| crystal | space group | case | theory | remark | result | experiment |
|---|---|---|---|---|---|---|
| Mn4 Ti5 | P-31m | - | DFT-PBEsol | - | bulk modulus K 185 GPa | - |
| Al5 B12 | P6/mmm | - | DFT-r2SCAN | - | ρ 2.97 g/cm^3; cohesive energy per atom 5.48 eV per atom; total DOS at the Fermi energy 0.124 per eV per atom | - |
| H2 N2 O4 Si3 | C2/c | - | r2SCAN+rVV10 | - | magnetic moment per atom 0.00 μB per atom | - |
| PbMn2F6 | Pmn21 | - | r2SCAN+U | - | E_f -2.77 eV per atom | - |
| BaNi2HfO6 | P1 | - | r2SCAN+U | - | E_f -2.31 eV per atom | - |
| Co2Rh | P63/mmc | - | DFT-r2SCAN | - | largest atom-resolved magnetic moment 2.11 μB; net magnetization 1.58 T; abs(P(EF)) 72 %; ferromagnetic stabilization energy relative to the lowest competing magnetic order 226 meV per magnetic atom | - |
| Al1 As3 Zn3 | P-4m2 | - | r2SCAN+rVV10 | - | calculated smallest direct band-gap energy Eg,dir 0.82 eV | - |
| Mg1 O6 Pd1 V2 | P-1 | - | r2SCAN+U | - | calculated smallest direct band-gap energy Eg,dir 1.12 eV | - |
| In2 Se5 Zn2 | C2 | - | r2SCAN+rVV10 | - | ρ 5.38 g/cm^3; energy above the convex hull of competing phases 4 meV atom⁻¹; cohesive energy per atom 3.22 eV per atom | - |
| Ge1 Rh2 Y3 | Cmcm | - | DFT-r2SCAN | - | E_f -0.87 eV per atom | - |
| Ge5 Nb1 | P2 | - | DFT-r2SCAN | - | ρ 6.36 g/cm^3; energy above the convex hull of competing phases 189 meV atom⁻¹; cohesive energy per atom 4.28 eV per atom; total DOS at the Fermi energy 0.29 per eV per atom | - |
| Cu2NiWS5 | Ibam | - | HSE06+D3 | - | calculated smallest direct band-gap energy Eg,dir 1.71 eV; ρ 4.90 g/cm^3 | - |
| Ca6 Nb1 O8 | Fm-3m | - | DFT-r2SCAN | - | shear modulus 72 GPa; Young's modulus (Y) 177 GPa | - |
| Br2 Cl4 O1 Tc2 (100) | C2/m | - | r2SCAN+rVV10 | - | ionization potential 6.53 eV | - |
| Mg3 Mo1 N4 (101) | C2 | - | DFT-r2SCAN | - | specific surface energy 1.43 J/m2 | - |
| Ru2 Si1 Sr1 | P21/m | - | DFT-r2SCAN | - | mean atomic volume 22.6 Å^3/atom | - |
| Al1 N4 Ta1 Ti1 | P21/c | - | DFT-r2SCAN | - | magnetic moment per atom 0.00 μB per atom | - |
| Ir1 O5 Ru1 | P21/c | - | r2SCAN+rVV10 | - | ρ 8.46 g/cm^3; energy above the convex hull of competing phases 39 meV atom⁻¹; cohesive energy per atom 5.01 eV per atom; total DOS at the Fermi energy 0.33 per eV per atom | - |
| Cu3 In1 O3 | P2/c | - | r2SCAN+rVV10 | - | E_f -0.95 eV per atom | - |
| CoAl2 | Pnma | - | DFT-r2SCAN | - | calculated band gap Eg 0.00 eV | - |
| Ge3 Mo1 Sr3 V2 | Pmmn | - | DFT-r2SCAN | - | largest atom-resolved magnetic moment 1.19 μB; net magnetization 0.00 T; abs(P(EF)) 0.00 % | - |
| Al4 Fe1 | Pmmn | - | DFT-r2SCAN | - | ρ 3.60 g/cm^3; cohesive energy per atom 3.95 eV per atom; total DOS at the Fermi energy 0.266 per eV per atom | - |
| Ta4V13Cr3B16 | Pmmm | - | DFT-r2SCAN | the magnetic order is undecided | magnetic moment per atom 0.02 μB per atom | - |
| B2 Be1 O4 | P-1 | - | DFT-r2SCAN | - | mean atomic volume 7.1 Å^3/atom | - |
| Ga2 O3 Pd1 | P-1 | - | DFT-r2SCAN | the magnetic order is undecided | magnetic moment per atom 0.06 μB per atom | - |
| Cd1 F2 O1 Rb2 (001) | Immm | - | DFT-r2SCAN | - | specific surface energy 0.17 J/m2 | - |
| Cu7 Se4 | P-3m1 | non-spin-polarized | r2SCAN+rVV10 | - | ρ 6.90 g/cm^3; cohesive energy per atom 3.76 eV per atom; total DOS at the Fermi energy 0.388 per eV per atom | - |
| Co6 Ir1 | R-3m | - | DFT-r2SCAN | - | E_f 0.01 eV per atom | - |
| Cd1 Hg1 Se2 | Pna21 | - | r2SCAN+rVV10 | - | shear modulus 13 GPa; Young's modulus (Y) 36 GPa | - |
| TiSn2O4 | P42/mbc | - | DFT-HSE06 | - | calculated band gap Eg 1.96 eV | band gap = 1.5 eV (powder, surface photovoltage spectroscopy) |
| ZrNbAl | Pmm2 | - | DFT-r2SCAN | - | calculated band gap Eg 0.00 eV | - |
| Al1 Mo4 N5 | P63/mmc | - | DFT-r2SCAN | - | E_f -0.57 eV per atom | - |